First-principles data

W2SeTe3, atomically thin sheet by PBEsol (remark: doubtful) -> E_vac − E_CBM 3.7 eV
RbScO2 in P63/mmc, -4.5% (0001) biaxial strain by PBE -> CBM effective mass 0.59 m₀
CdMn3Te4 in P-3m1, at p = 4.5 GPa by optB86b-vdW -> magnetization M 0.6 Bohr magnetons per atom
MgAg5Cd4 in P4/mmm, -2% (110) biaxial strain by r2SCAN -> perpendicular strain ε⊥ along the (110) normal 1.472 %
B3 titanium(IV) carbide by PBEsol -> atomic volume 13 Å3/atom [observed: TiC (Fm-3m): volume = 10.13 Å³/atom (diffraction)]
Ti2Pt2SiGe in P-4m2, uniaxial strain ε = -3.6% along [100] by r2SCAN (remark: without LO-TO splitting) -> top zone-centre optical mode 344 cm⁻¹
HfNiGe2Si2 in F222 by PBE -> density ρ 7.702 g/cm3, mean nearest-neighbour (NN) spacing 2.687 Å, cell parameter a 5.038 Å, unit-cell edge length b 8.173 Å, lattice parameter c 9.185 Å, average of the 10 shortest interatomic distances from the Hf site 2.771 Å
lithium metatitanate in C2/c by LDA -> calculated smallest valence-to-conduction band gap at the same k-point 2.480 eV
CaBaTi2O6 in P4/mmm by PBE0 -> calculated smallest valence-to-conduction band gap at the same k-point 4.204 eV
SiGe7 in P3m1 by LDA -> formation energy per atom 0.0 eV per atom
Ge3Sn in P-4m2 by PET-OMAD-S (machine-learned potential) -> atomic volume 26 Å3/atom
CuWN2 in P63/mmc by PET-OMat-S (machine-learned potential) -> formation energy per atom 0.1 eV per atom